formula  symmetry  system  lab value  theory  result
GaS  P-6m2  2D slab, 4 layers  GaS (P63/mmc): ionisation energy = 6.5 eV (ultraviolet photoemission in ultrahigh vacuum)  r2SCAN+D3(BJ)  VBM depth below vacuum 5.96 eV
Pt2SeTe3 (010) surface  Cm  6.0 Å film  -  DFT (r2SCAN)  E_vac − E_F 5.08 eV